Calculated properties

Q: What does HSE06@PBE give for orthorhombic Al2O3 in Pna2_1, orthorhombic?
A: The calculated minimum direct band gap is 6.713 eV.
In the lab, Al2O3 (α, R-3c) shows a band gap of 8.7 eV (single crystal).

Q: What does GGA-PBEsol give for tetragonal MgPd6Au in P4/mmm, tetragonal?
A: The D(E) averaged from about 0.2 eV below to about 0.2 eV above EF is 1.041 states/eV per atom.

Q: What does GGA-PBE give for rhombohedral CuSbS2 in R3m, rhombohedral?
A: The formation energy is 0.0 eV per atom.
Experiment gives CuSbS2 (Pnma) a formation enthalpy of -126.9 kJ/mol (powder, 298 K, EMF with a Cu+ solid electrolyte).

Task: estimate the r²SCAN result for a sheet of TaS2.
Answer: D(E) averaged from about 0.2 eV below to about 0.2 eV above EF 0.528 states/eV per atom

Task: estimate the PBE+U result for monoclinic CoIn2MnO6 in P2_1/c, monoclinic.
Answer: lattice parameter a 5.179 Å, unit cell dimension b 5.388 Å, c lattice constant 9.407 Å and β (conventional cell) 122.8 deg

Task: estimate the PBE+D3(BJ) result for RbK5Cl6 in C2/m.
Answer: V/N 32 Å³/atom

Task: estimate the MACE-MPA-0 (machine-learned potential) result for PtIr in P-3m1.
Answer: V/N 15 Å³/atom

Q: What does PBE+D3(BJ) give for trigonal TiMo2PtS8 in P3m1, trigonal (+1% (0001) biaxial strain)?
A: The D(E) averaged from about 0.4 eV below to about 0.4 eV above EF is 0.323 states/eV per atom, the E_strained − E_unstrained is 2.134 meV per atom and the mean in-plane stress σ∥ (positive = tensile) is 1.946 GPa.

Q: What does GGA-PBEsol give for rhombohedral InAlPBi in R3m, rhombohedral?
A: The Voigt–Reuss–Hill shear modulus is 24.71 GPa, the E_VRH is 63.76 GPa, the elastic constant C11 is 88.73 GPa, the elastic constant C12 is 35.42 GPa, the elastic constant C13 is 27.46 GPa and the elastic constant C33 is 97.77 GPa.

Q: What does GGA-PBEsol give for tetragonal ordered Ga0.2Sc0.8N in I4/m, tetragonal (remark: doubtful)?
A: The electron effective mass m* is 0.34 m0.

Task: estimate the GGA-PBEsol result for tetragonal HfSiO4 in I-4m2, tetragonal.
Answer: frequency of the lowest Γ-point optical mode (negative values denote imaginary frequencies) 162.0 1/cm and average high-frequency dielectric constant 3.891
Experimentally, HfSiO4 (phase not stated) has an electronic permittivity of 3.8.

Task: estimate the HSE result for monoclinic Ge2SiN4 in Cc, monoclinic (under uniaxial strain of -3% in the [010] direction).
Answer: calculated minimum direct band gap 4.362 eV

Task: estimate the GGA-PBEsol result for trigonal ordered Hg0.5Zn0.5Se in P3m1, trigonal.
Answer: V/N 26 Å³/atom

Q: What does SevenNet-l3i5 (machine-learned potential) give for body-centered cubic Sn?
A: The V/N is 28 Å³/atom.
In the lab, Sn (I41/amd) shows a volume of 27.05 Å³/atom (diffraction).

Q: What does PET-MAD-S 1.6 (machine-learned potential) give for tetragonal YSc2InP4 in I4/mmm, tetragonal?
A: The frequency of the lowest Γ-point optical mode (negative values denote imaginary frequencies) is 24.23 1/cm.

Q: What does GGA-PBE give for Sr2HfZrO6 in Amm2 (remark: without LO-TO splitting)?
A: The highest phonon wavenumber at q = 0 (without LO–TO splitting) is 759 1/cm.